First-principles data

According to MACE-MPA-0 (machine-learned potential), PdCoGe2 (Pmn21) has a volume of 14.8 Å³/atom.
At the PBEsol level, FeNi (Pm-3m) (on the lattice of FePd) shows a magnetic moment of 1.86 μB/atom. When unstrained Fe0.5Ni0.5 (alloy, Fm-3m) is measured, the saturation moment per atom is 1.69 μB (experimental value quoted from Swartzendruber et al.).